Simulation summary

When Zr4TiZn5 (P4/mmm) is calculated with AM05, the calculated energy band gap is 0.00 eV. We ran HISS on PbBiAsSe$_{5}$ (P$\bar{1}$) and found that its calculated energy band gap is 1.87 eV. When Pb$_{2}$ZnO$_{2}$Cl$_{2}$ (C2/m) is calculated with HSE06, the calculated energy band gap is 3.53 eV. When Pd$_{6}$IrPt intermetallic (P4/mmm) is calculated with HSE06, the calculated energy band gap is 0.00 eV. When chalcopyrite CuGaS$_{2}$ (I$\bar{4}$2d) (uniaxial strain ∥ [100]: -0.75%) is calculated with evGW@r2SCAN, the calculated energy band gap is 2.10 eV. In the lab, unstrained CuGaS2 (chalcopyrite, I-42d) shows a band gap of 2.5 eV (298 K, direct). When Sc2Ni2Ge3 (Cmcm) (-1.5% biaxial strain in the (001) plane) is calculated with HSE06, the calculated energy band gap is 0.00 eV. We ran HSE06 on MgCu$_{2}$GeTe$_{4}$ (Pmm2) and found that its calculated energy band gap is 0.00 eV. When the zirconium sulfide ZrS$_{3}$ (Cmcm) is calculated with MN12-SX, the calculated energy band gap is 2.02 eV. Experimentally, ZrS3 (P21/m) has a band gap of 2.0 eV (roughly, at an unstated temperature). When ordered Zr$_{0.5}$Ti$_{0.5}$Ir$_{3}$ (Fm$\bar{3}$m) (uniaxial strain ∥ [001]: -0.8%) is calculated with PBEsol+DMFT, the calculated energy band gap is 0.00 eV. When the cobalt tungsten silicide Co$_{5}$WSi$_{4}$ (P4/mmm) is calculated with PBEsol+DMFT, the calculated energy band gap is 0.00 eV. We ran HSE06 on Ti$_{3}$Sn intermetallic (Pm$\bar{3}$m) (-2.4% (110) biaxial strain) and found that its calculated energy band gap is 0.00 eV. When β-O (R-3m) (at 1.5 GPa) is calculated with HSE06+D3 (remark: doubtful: the pseudopotential, basis or grid may have caused an error), the calculated energy band gap is 3.84 eV. When C$_{32}$H$_{22}$CuN$_{8}$O$_{4}$S$_{4}$ (P1) is calculated with B1WC, the calculated energy band gap is 1.49 eV. We ran WC on RhInCu2 (Pmm2) (on the lattice of RhAgCu2) and found that its calculated energy band gap is 0.00 eV. We ran PBEsol on MnBPb (P21/m) (spins 90° spiral) and found that its calculated energy band gap is 0.00 eV. When CrPt$_{4}$Pd$_{3}$ intermetallic (I4/mmm) is calculated with PBEsol+DMFT, the calculated energy band gap is 0.00 eV. When L10 AuCu (P4/mmm) (-3% (100) biaxial strain) is calculated with HSE06, the calculated energy band gap is 0.00 eV. We ran HSEsol on MnCN$_{2}$ (P$\bar{6}$m2) and found that its calculated energy band gap is 2.51 eV. When MnCN2 (R-3m) is measured, the band gap is 3.4 eV (powder, 295 K, N K-edge X-ray emission and absorption). When Rb$_{3}$TaSeTe$_{3}$ (R3m) is calculated with HSE06, the calculated energy band gap is 2.15 eV. When In$_{3}$AlAs$_{2}$Sb$_{2}$ (P$\bar{4}$m2) is calculated with CAM-B3LYP, the calculated energy band gap is 2.88 eV. When NbPd$_{2}$ intermetallic (Immm) is calculated with MS-PBEl, the calculated energy band gap is 0.00 eV. When MoCo$_{3}$ intermetallic (I4/mmm) (with the lattice vectors of MoPt$_{3}$) is calculated with LDA, the calculated energy band gap is 0.00 eV. When LuNb$_{2}$Al$_{4}$ intermetallic (I4/mmm) (+2% (001) biaxial strain) is calculated with r2SCAN+SOC, the calculated energy band gap is 0.00 eV. When Zn$_{2}$Hg$_{4}$SSe$_{5}$ (P3m1) is calculated with TPSSh, the calculated energy band gap is 0.21 eV.